First-principles data

Calculations on green phase BaHo<sub>2</sub>CuO<sub>5</sub> with DFT-LDA yield a cell volume per atom of 12.8 Å3/atom. Experimentally, it has a volume of 13.67 Å³/atom (diffraction).

With revPBE, we obtain for WAl<sub>4</sub> (space group #8) a cell volume per atom of 16.4 Å3/atom.

Calculations on cubic Laves phase CePt<sub>2</sub> with DFT (PBEsol) yield a cell volume per atom of 18.6 Å3/atom.

Calculations on NdVO4 (space group I41/amd) with B3LYP yield a cell volume per atom of 14.8 Å3/atom. As measured, it has a volume of 14.39 Å³/atom (diffraction).